Formula & Symmetry & Case & Theory & Remark & Result & lab value \\
\hline
Ga4HfO8 & No. 12 & - & RPBE & doubtful: it includes the strain energy of another functional's geometry & energy of formation -1.96 eV/atom & - \\
NbAg3 & No. 221 & in the VAg3 lattice & DFT (LDA) & - & density of states within about 0.2 eV of the Fermi level 2.073 states/eV per atom; mean Fermi velocity 1.815 10⁵ m/s & - \\
SrMn3O6 & No. 12 & - & PBE+U & - & volume 11.9 Å³/atom & - \\
MoS2 & - & sheet & HSEsol & - & electron affinity 4.19 eV & - \\
CoPt2Cu & No. 119 & - & SevenNet-l3i5 (machine-learned potential) & - & energy of formation -0.08 eV/atom & - \\
AuIn & No. 123 & initial symmetry P4/mmm & DFT-PBEsol & - & energy of formation -0.15 eV/atom & AuIn (phase not stated): formation enthalpy -10.8 kcal/mol (298.15 K) \\
HgZn5S6 & No. 6 & - & DFT-PBEsol & - & volume 20.2 Å³/atom & - \\
W4Mo3 & Fmm2 & -1.5% biaxial strain in the (001) plane & DFT-PBEsol & - & longest distance from Mo to its first shell of neighbours 2.735 Å; strain normal to the (001) plane 1.340 % & - \\
rock-salt CsCl & No. 225 & - & DFT-r2SCAN & - & calculated band gap 5.51 eV & CsCl (Pm-3m): band gap 8.1 eV \\
TiCoNiSi6 & No. 156 & +1% axial strain in the [1-100] direction & SevenNet-0 (machine-learned potential) & - & energy relative to the unstrained cell 0.384 meV/atom; uniaxial stress, positive in tension 0.863 GPa & - \\
α-PbO & No. 129 & (001) biaxial strain, ε = -1% & DFT-HSE06 & - & calculated smallest direct gap 3.164 eV & unstrained PbO (P4/nmm): smallest direct gap 2.84 eV (300 K, optical absorption) \\
ScNbSn4 & No. 22 & - & DFT-PBE & - & density of states within about 0.2 eV of the Fermi level 0.435 states/eV per atom & - \\
Na2H2SbCl & No. 6 & under 4 GPa & PET-MAD-S 1.6 (machine-learned potential) & - & volume 17.8 Å³/atom & - \\
Si4C & No. 8 & (0001) biaxial strain, ε = -0.5% & DFT-r2SCAN & - & volume 15.8 Å³/atom & - \\
SnO2 & No. 152 & - & r2SCAN+D3(BJ)-ATM & - & calculated smallest direct gap 2.070 eV & SnO2 (P42/mnm): band gap 3.5 eV (approximate) \\
Sc2AlP3 & No. 187 & - & DFT-r2SCAN & - & density 3.168 g/cm³; mean distance to the nearest neighbour 2.624 Å; lattice constant a 3.681 Å; lattice constant c 9.374 Å; mean distance from the Al site to its 6 nearest neighbours 2.588 Å & - \\
AuCuZn2 & No. 225 & in the AuAgZn2 lattice & DFT-PBE & - & calculated band gap 0.00 eV & - \\
ZrTiSiGe & No. 6 & - & DFT (LDA) & - & energy of formation -0.84 eV/atom & - \\
Sc2GaAlO6 & No. 8 & -1% axial strain in the [010] direction & DFT-PBEsol & - & volume 10.8 Å³/atom & - \\
Au2SnBi & No. 187 & - & MACE-MPA-0 (machine-learned potential) & - & bulk modulus 68 GPa & - \\
Fe2ScIn3S8 & No. 166 & under biaxial strain of +1.5% in the (0001) plane, other dimensions fixed & DFT-PBE & - & mean distance to the nearest neighbour 2.443 Å; shortest distance from S to its first shell of neighbours 2.344 Å; longest distance from S to its first shell of neighbours 2.687 Å & - \\
PbCaHf2O6 & No. 123 & under 1.5 GPa & PET-MAD-S 1.6 (machine-learned potential) & - & volume 13.7 Å³/atom & - \\
MgHgSeTe & Pmm2 & - & PBEsol+D3 & - & volume 30.3 Å³/atom & - \\
HfIr2NiSi4 & No. 6 & - & DFT-PBE & - & shortest distance from Hf to its first shell of neighbours 2.629 Å; longest distance from Hf to its first shell of neighbours 3.209 Å & - \\